DFT results

Crystal	Space group	Case	Method	Volume [Å³ per atom]	experimental value
orthorhombic ZnPtZr	Cmcm	-	r2SCAN meta-GGA	17.4	-
orthorhombic Al2Sr5F16	Ccce	-	r2SCAN+rVV10	14.0	volume 14.28 Å³/atom (diffraction)
BaBi2O4	C2/c	-	r2SCAN meta-GGA	21.9	-
Sc4HfN4	R-3m	-	DFT (PBEsol)	12.7	-
U3NbC4	P2/c	-	r2SCAN+rVV10	14.0	-
Y2AsS	R-3m	-	r2SCAN+rVV10	22.7	-
hexagonal Zn3Ni2Zr	P6/mmm	-	r2SCAN meta-GGA	14.0	-
monoclinic Sn8MnHg7Ag16Se8S24	Cm	-	r2SCAN+rVV10	24.9	-
CrB-type ZrSi	-	spin-paired calculation	r2SCAN meta-GGA	17.6	ZrSi (Cmcm): volume 17.49 Å³/atom (diffraction)
V5SiB2	I4/mcm	-	r2SCAN meta-GGA	11.1	volume 11.38 Å³/atom (diffraction)
orthorhombic SnCu2SeS2	Cmc21	-	HSE06 hybrid DFT	21.4	-
tetragonal BiIn2La	P4/mmm	-	r2SCAN+rVV10	28.1	-